DFT results

We ran DFT-HSE06 on a (100) slab of ordered Cd0.4Zn0.6S0.4Se0.6 [Imm2, No. 44] (4.0 Å slab) and found that its calculated smallest direct gap is 3.006 eV.
When Zn3STe2 [Imm2, No. 44] is calculated with HISS, the calculated smallest direct gap is 2.361 eV.
When a thin (001)-oriented layer of GaHg2CsSe4 (around 9 Å in thickness, indices relative to the ordered structure's axes, outermost Hg exchanged for Zn) is calculated with DFT-HSE06, the calculated smallest direct gap is 2.705 eV.
When a (100) slab of Al6AsSb5 [C2, No. 5] (6.4 Å slab) is calculated with HSE12, the calculated smallest direct gap is 0.875 eV.
We ran DFT-HSE06 on PdRb2H4 [I4/mmm, No. 139] and found that its calculated smallest direct gap is 3.821 eV.
We ran HSEsol on a (001) slab of ordered In0.5Al0.5Se [C2/c, No. 15] (17.2 Å slab) and found that its calculated smallest direct gap is 1.540 eV.
When a (010) slab of Te [P212121, No. 19] (4.2 Å slab) is calculated with DFT-HSE06, the calculated smallest direct gap is 1.444 eV. Measurements on bulk Te (hexagonal, P3121) find a band gap of 0.32 eV (electrical conductivity).
We ran r2SCAN+rVV10 on a (001) slab of LiO [Pnma, No. 62] (15.4 Å slab) and found that its calculated smallest direct gap is 3.008 eV. When bulk LiO (P63/mmc) is measured, the optical gap is 3.0 eV (powder, 295 K, UV/Vis diffuse reflectance).